Calculated properties

Compound; Space group; Functional; Bulk modulus [GPa]; expt.
C₂MgNa₂O₆; R3̄, #148; PBE0, Reuss's bound, as under hydrostatic pressure; 66; bulk modulus 71.1 GPa (single crystal, synchrotron single-crystal XRD in a diamond-anvil cell to 13.7 GPa)
zinc blende SZn; F4̄3m, #216; r2SCAN+D3; 82; bulk modulus 77.6 GPa (zincblende)
FeGeH₆O₆; P1, #1; r2SCAN; 84; FeGeH6O6 (tetragonal stottite, P42/n): bulk modulus 78.4 GPa (single crystal, 300 K, high-pressure single-crystal X-ray diffraction)
Pb4FeSb6S14; P21/c; r2SCAN0; 27; -
orthorhombic CaO₃Zr; Pnma, #62; revPBE+D3; 153; bulk modulus 154 GPa (high-pressure diffraction)
NaMgF3; Pnma; vdW-DF3-opt2; 73; bulk modulus 75.6 GPa (single crystal, Brillouin scattering)
Cl₄Cs₂Cu; Pnma, #62; LDA; 19; bulk modulus 15 GPa
YAl2; Fd-3m; revTPSS; 85; bulk modulus 80 GPa